{"formula": "C₁₂H₁₀Cl₂HgN₂O₄", "sg": "P1̄, #2", "xc": "rVV10", "cell volume per atom [Å³/atom]": 11.1, "measured": "volume = 11.63 Å³/atom (298 K, diffraction)"}
{"formula": "As1 Pd1 Rh1", "sg": "P6̄2m, #189", "case": "-2% uniaxial strain along [0001]", "xc": "r2SCAN", "DOS near E_F (about ±0.2 eV) [states/eV per atom]": 0.266, "ΔE vs. the undeformed cell [meV atom⁻¹]": 2.375, "uniaxial normal stress (compression negative) [GPa]": -2.320}
{"formula": "beta-CuCNS", "sg": "R3m, #160", "case": "-1% biaxial strain in the (10-10) plane", "xc": "PBEsol", "ΔE vs. the undeformed cell [meV atom⁻¹]": 1.748, "mean in-plane stress (negative in compression) [GPa]": -1.457}
{"formula": "Fe1 Ge1 O2", "sg": "Cm, #8", "xc": "r2SCAN+rVV10", "magnetic moment [μ_B/atom]": 0.00}
{"formula": "Cr1 O12 W3", "sg": "Cm, #8", "case": "+1% biaxial strain in the (001) plane", "xc": "r2SCAN", "ΔE vs. the undeformed cell [meV atom⁻¹]": -0.350, "mean in-plane stress (negative in compression) [GPa]": 1.506}
{"formula": "Li1 Lu1 Ni1 Si1", "sg": "F4̄3m, #216", "xc": "HSE06", "heat of formation [eV/atom]": -0.60}
{"formula": "Ca1 Co2 Mg1 Si2", "sg": "P3̄m1, #164", "case": "at 9 GPa", "xc": "PBEsol", "DOS near E_F (about ±0.2 eV) [states/eV per atom]": 0.678, "spin polarization near the Fermi level [%]": -1.43, "highest spin moment of any atom [Bohr magnetons]": 0.076}
{"formula": "Cl5 Sb1", "sg": "P2₁/c, #14", "xc": "r2SCAN+D3(BJ)", "hole effective mass (harmonic mean over directions) [mₑ]": 2.307}
{"formula": "Ba6 S1 Se3 Te2", "sg": "C2/m, #12", "xc": "HSE06", "cell volume per atom [Å³/atom]": 38.2}
{"formula": "As1 Mn1", "sg": "Pnma, #62", "xc": "LDA", "remark": "doubtful: it includes the strain energy of another functional's geometry", "heat of formation [eV/atom]": -0.27, "measured": "As1 Mn1 (P63/mmc): formation enthalpy = -56.9 kJ/mol (298.15 K)"}
{"formula": "Hf1 Sn2", "sg": "Cmcm, #63", "case": "+4.5% shear strain between [001] and [010]", "xc": "MS2", "DOS near E_F (about ±0.2 eV) [states/eV per atom]": 0.360, "ΔE vs. the undeformed cell [meV atom⁻¹]": 7.110, "τ [GPa]": 2.252}
{"formula": "Hf2 In1 V1", "sg": "P4/mmm, #123", "xc": "r2SCAN", "reflectance R at λ = 589 nm [%]": 48.43, "optical constant n at 589 nm": 4.112, "optical constant n at 193 nm": 1.074, "extinction coefficient κ (λ = 193 nm)": 2.075}